1. ordered Cd0.5Hg0.5Te (space group No. 25): HSE06 calculated minimum direct band gap 0.652 eV
2. stannite Cu2CdSnSe4, -1.2% biaxial strain in the (100) plane: HSE06 calculated minimum direct band gap 0.694 eV, total energy per atom referenced to zero strain 1.497 meV per atom, average in-plane normal stress (+ tensile, − compressive) -0.784 GPa; vs observed: unstrained Cu2CdSnSe4 (I-42m): band gap = 0.96 eV
3. Na4AuBr2Cl (space group No. 10): RS-DDH calculated minimum direct band gap 3.845 eV
4. MgSc2SnN4 (space group No. 121): HSE06 calculated minimum direct band gap 3.741 eV, hole effective mass (harmonic mean over directions) 1.543 mₑ, Voigt–Reuss–Hill shear modulus 53.14 GPa, Hill-averaged Young's modulus 141.6 GPa, C11 177.0 GPa, C12 122.1 GPa
5. KLi2VO4 (space group No. 121): HSE06 calculated minimum direct band gap 5.506 eV
6. TlSbTeO6 (space group No. 149), -1% biaxial strain in the (0001) plane: HSE06 calculated minimum direct band gap 3.336 eV
7. ordered Si0.5Ge0.5 (space group No. 69): HSE06 calculated minimum direct band gap 0.775 eV
8. Ba3Lu2O6 (space group I4/mmm): DSH calculated minimum direct band gap 5.398 eV
9. Bi2O2Se (space group No. 139), -3% biaxial strain in the (110) plane: HSE06 calculated minimum direct band gap 2.131 eV, total energy per atom referenced to zero strain 20.90 meV per atom, average in-plane normal stress (+ tensile, − compressive) -6.250 GPa
10. Ga2AlN2P (space group Imm2): r²SCAN0 calculated minimum direct band gap 2.097 eV
11. ZnAl2GeO6 (space group No. 146): GW (G₀W₀@HSE06) calculated minimum direct band gap 6.805 eV
12. ordered Ga0.25Al0.75Sb (space group No. 160): HISS calculated minimum direct band gap 1.619 eV
13. Al4P2AsSb (space group Amm2), +1.5% biaxial strain in the (001) plane, other dimensions held: M06-2X calculated minimum direct band gap 3.479 eV
14. Sn6SeTe5 (space group C2/m), on the lattice of Pb6SeTe5: r²SCAN0 calculated minimum direct band gap 0.950 eV
15. Sn2Ge2STe3 (space group No. 160): PBE0 calculated minimum direct band gap 1.360 eV
16. montroydite (HgO), +2% biaxial strain in the (001) plane: HSE06+D3 calculated minimum direct band gap 2.993 eV, total energy per atom referenced to zero strain 2.960 meV per atom, average in-plane normal stress (+ tensile, − compressive) 1.534 GPa
17. Rb2MgCdAs2 (space group P-4m2): r²SCANh calculated minimum direct band gap 1.405 eV
18. CdSrMgMoO6 (space group F-43m): r2SCAN calculated minimum direct band gap 0.964 eV
19. Ag2CdZrS4 (space group No. 121), -1.5% biaxial strain in the (100) plane, other dimensions held: DD-r²SCANH calculated minimum direct band gap 2.893 eV
20. Mg2HgBe2S5 (space group No. 119), at 1.5 GPa: MS-PBEl calculated minimum direct band gap 2.492 eV
21. RhAlBr6 (space group No. 5): LC-ωPBE calculated minimum direct band gap 8.331 eV
22. CaRuO4 (space group I41/a): HSE06 calculated minimum direct band gap 2.209 eV, largest local magnetic moment (spin contribution) 0.949 μ_B
23. Ga2SiSe (space group No. 122): TASK calculated minimum direct band gap 2.220 eV
24. ordered Mg0.5Zn0.5O (space group No. 160), +2% biaxial strain in the (0001) plane: HSE06@PBE calculated minimum direct band gap 3.385 eV; vs observed: Mg0.5Zn0.5O (alloy, P63mc): band gap = 4.5 eV (film)